DFT results

formula, symmetry, system, lab value, theory, ionization potential [eV]
weberite-type Na2Te2O7(010) surface, -, -, -, DFT-r2SCAN, 7.2
alpha-MnMoO4(110) surface, C2/m, -, -, r²SCAN+U, 5.9
Ag3(SeO4)F(110) surface, P-43m, -, -, DFT-r2SCAN, 6.4
K2AuBi intermetallic, Cmcm, (100) surface, -, DFT-r2SCAN, 1.9
BaSb2O6(0001) surface, P-31m, -, -, DFT-r2SCAN, 4.7
antifluorite Li2Te, Fm-3m, (111) surface, -, DFT-r2SCAN, 4.7
LiYAsH, P4/nmm, (112) surface, -, r²SCAN+rVV10, 4.0
NaSi2N3(110) surface, Cmc2_1, -, -, DFT-r2SCAN, 4.5
Sr3SbBO3(11-28) surface, P6_3/mmc, -, -, DFT-r2SCAN, 3.2
wurtzite CdSe(10-10) surface, P6_3mc, -, "CdSe (wurtzite, P63mc): ionisation energy 6.5 eV", r²SCAN+rVV10, 6.0
lithium tin sulfide Li2SnS3, C2/c, (13-3) surface, -, DFT-r2SCAN, 6.1
ZnAlON(010) surface, Pca2_1, -, -, DFT-r2SCAN, 5.8
strontium beryllium nitride Sr2BeN2, I4/mmm, (110) surface, -, DFT-r2SCAN, 3.2
zinc-blende CdTe(110) surface, -, -, ionisation energy 5.8 eV ((110) face), r²SCAN+rVV10, 5.5
bismuth cobalt iron oxide Bi2CoFeO6, Cm, (010) surface, -, DFT-r2SCAN, 6.0
AlSiTe3(0001) surface, P-31m, -, -, r²SCAN+rVV10, 5.6